Computed values

[GW (G0W0 from PBE)] rhombohedral double perovskite Ba2BiTaO6, -2% biaxial strain in the (0001) plane: theoretical minimum vertical band gap = 3.557 eV; vs experiment: Ba2BiTaO6 (R-3): band gap 3.2 eV (film, 40 nm, optical absorption)
[PBE] NiAs-type MoN [P63/mmc], +1.5% biaxial strain in the (0001) plane: D(E) averaged from about 0.2 eV below to about 0.2 eV above EF = 0.494 states/eV per atom, average band velocity magnitude at EF = 6.656 10⁵ m/s, strain energy = 8.733 meV atom⁻¹, ⟨σ∥⟩ (tension positive) = 9.162 GPa
[r2SCAN] orthorhombic Bi1 Fe1 O6 Pb1 Ti1 [Imm2], -1% biaxial strain in the (100) plane: net magnetization = 0.5 μB per atom
[LDA] CoAuAg2 [Pmm2], spins ferromagnetic: D(E) averaged from about 0.4 eV below to about 0.4 eV above EF = 0.942 states/eV per atom, spin polarization near the Fermi level = -66.64 %, largest atomic spin magnetic moment = 1.674 μB
[PBE] rhombohedral Al2 Bi1 Lu1 O6 [R3], +2.4% biaxial strain in the (0001) plane, other dimensions held: average nearest-neighbor distance = 2.019 angstrom, shortest Al–X distance (X in the first shell) = 1.917 angstrom, maximum distance from Al to its first-shell neighbors = 2.033 angstrom
[PW91] rhombohedral Al2 O3 [R3m]: lowest Γ-point phonon frequency excluding acoustic modes (imaginary reported as negative) = 221.4 1/cm
[SevenNet-l3i5 (machine-learned potential)] monoclinic As1 Pb2 S6 Ta1 [C2/m]: E_form = -0.5 eV atom⁻¹
[PET-OMAD-S (machine-learned potential)] rhombohedral ordered GeS1.75Se0.25 [R3m]: lowest Γ-point phonon frequency excluding acoustic modes (imaginary reported as negative) = 83.23 1/cm
[rSCAN] trigonal Ge2 Si2 Sr1 [P-3m1]: average volume per atom = 23 Å^3/atom
[PET-OMat-S (machine-learned potential)] rhombohedral Bi2 Cd1 Zr1 [R-3m]: lowest Γ-point phonon frequency excluding acoustic modes (imaginary reported as negative) = 12.50 1/cm
[LDA] orthorhombic ordered Mg0.5Zn0.5F2 [Cmmm]: average volume per atom = 11 Å^3/atom
[PBE] tetragonal S4 Sn1 Zr1 [P-4m2] (remark: doubtful: it includes the strain energy of another functional's geometry): E_form = -0.8 eV atom⁻¹
[SevenNet-l3i5 (machine-learned potential)] Ca2ZrTiO6 [Pmm2]: lowest Γ-point phonon frequency excluding acoustic modes (imaginary reported as negative) = 73.62 1/cm
[PBE] theta-Ni2Si: D(E) averaged from about 0.2 eV below to about 0.2 eV above EF = 0.575 states/eV per atom
[PET-OMat-S (machine-learned potential)] trigonal ordered In0.5Al0.5Sb [P3m1]: average volume per atom = 33 Å^3/atom
[PBE] monoclinic Cr3Se4, +1.6% uniaxial strain along [010], other dimensions held: theoretical VBM–CBM gap = 0.0 eV
[PET-OMat-S (machine-learned potential)] hcp Rh, +1.6% uniaxial strain along [11-20]: lowest Γ-point phonon frequency excluding acoustic modes (imaginary reported as negative) = 134.9 1/cm
[PBE] monoclinic ordered NiPdSi1.5Ge0.5 [Pm]: average volume per atom = 14 Å^3/atom
[r2SCAN] Ag2In2SeS3 [C2]: bulk modulus B0 = 56 GPa
[HSE06+D3(BJ)] In1 Sc1 Se2 Te1, 2D sheet (remark: doubtful): electron affinity = 4.5 eV
[PET-OMat-S (machine-learned potential)] NbMnB [Fmmm]: E_form = -0.2 eV atom⁻¹
[r²SCAN+rVV10] Be3CdO4 [I-42m]: C33 = 212.9 GPa, C44 = 107.9 GPa, Poisson's ratio νH in the Hill approximation = 0.304, longitudinal wave speed cL in a polycrystal = 7.799 km/s, polycrystalline shear wave velocity = 4.138 km/s, Debye temperature from elastic constants = 670.3 K
[PBE+D3(BJ)] triclinic Cl1 P1 Si1 [P1], +1.6% uniaxial strain along [001], other dimensions held (remark: doubtful: it relaxed to a cell whose proportions differ from the given one's by over 8%): conduction-band effective mass = 0.85 m_e
[PET-MAD-S 1.6 (machine-learned potential)] monoclinic Ge1 Pd1 Pt1 Si1 [Pm], -4.5% biaxial strain in the (100) plane: average volume per atom = 15 Å^3/atom
[PBE] monoclinic ordered Ta0.5Nb0.5N [Cm], +2.4% uniaxial strain along [001]: D(E) averaged from about 0.4 eV below to about 0.4 eV above EF = 0.130 states/eV per atom
[PBEsol] 27R-SiC [R3m], +0.8% uniaxial strain along [11-20]: hole eff. mass (directional harmonic avg.) = 0.627 m_e, strain energy = 0.890 meV atom⁻¹, uniaxial stress (tension positive) = 3.660 GPa; vs experiment: unstrained SiC (α, P63mc): hole mass 1 m_e (weighted average)
[PBEsol] Sr2AgAuBi2 [P-6m2] (remark: doubtful: it includes the strain energy of another functional's geometry): E_form = -0.7 eV atom⁻¹
[PBE] rhombohedral ordered Mg0.75Zn0.25O [R-3m], -3% biaxial strain in the (0001) plane: theoretical minimum vertical band gap = 3.327 eV
[CHGNet 0.3.0 (machine-learned potential)] C15 ScAl2: Hill shear modulus = 12.21 GPa, Young's modulus (Voigt–Reuss–Hill average) = 34.65 GPa, C11 = 82.95 GPa, C12 = 64.94 GPa, C44 = 14.98 GPa, Poisson's ratio νH in the Hill approximation = 0.419
[PBEsol] rock-salt CsCl [Fm-3m]: static k value = 6; vs experiment: CsCl (Pm-3m): static permittivity 7.2 (infrared reflectivity oscillator fit)
[PET-OMat-S (machine-learned potential)] trigonal Mo1 N2 Ru1 [P3m1]: C44 = 26.90 GPa, Poisson's ratio νH in the Hill approximation = 0.458, longitudinal wave speed cL in a polycrystal = 5.926 km/s, polycrystalline shear wave velocity = 1.658 km/s, Debye temperature from elastic constants = 245.9 K
[PBEsol] Ga2AlP2As [P3m1]: hole eff. mass (directional harmonic avg.) = 0.228 m_e